First-principles data

| formula | symmetry | system | functional | remark | volume per atom [A^3/atom] | experiment |
|---|---|---|---|---|---|---|
| MgAl3B8 | Pmmm | ε_biax = +2.4% in the (001) plane | r2SCAN | - | 9.0 | - |
| Cd4S2SeTe | P3m1 | - | LDA | - | 27.3 | - |
| LaCeH6 | R-3m | - | MACE-MPA-0 (machine-learned potential) | - | 10.3 | - |
| NaLiNb2O6 | R3 | - | SevenNet-0 (machine-learned potential) | - | 12.0 | - |
| VO2 | Pmc21 | - | PBE | not the ground state; doubtful: the cell's symmetry or starting geometry may have kept it from a lower structure | 11.0 | VO2 (P21/c): volume 9.84 Å³/atom (diffraction) |
| Zn6SeTe5 | P3m1 | +1% uniaxial strain along [1-100] | PET-OMAD-S+D3(BJ) (machine-learned potential) | - | 26.2 | - |
| δ-TaN | - | - | PBEsol | - | 10.5 | TaN (P6/mmm): volume 11.31 Å³/atom (diffraction) |
| MoPt9 | P-6m2 | - | GFN1-xTB (tight binding) | - | 17.6 | - |
| CrTiN2 | P6_3/mmc | - | PBEsol | - | 8.9 | - |
| BaHfTi2O7 | Imma | - | LDA | - | 11.8 | - |
| Li2Br3 | R-3c | - | PET-OMat-S (machine-learned potential) | - | 24.1 | - |
| ZnTe | F-43m | - | Stillinger-Weber (force field) | - | 28.4 | volume 28.22 Å³/atom (diffraction) |
| K2AuAs | Cmcm | ε_biax = -2% in the (001) plane | PBE | - | 29.9 | - |
| RbK3V2F12 | P-4m2 | - | PBE+U | - | 17.3 | - |
| α-CaF2 | - | ε_biax = -0.5% in the (111) plane | LDA | - | 12.5 | unstrained CaF2 (Fm-3m): volume 13.59 Å³/atom (298 K, diffraction) |
| anatase TiO2 | - | - | vdW-DF-cx | - | 11.4 | volume 12.01 Å³/atom (diffraction) |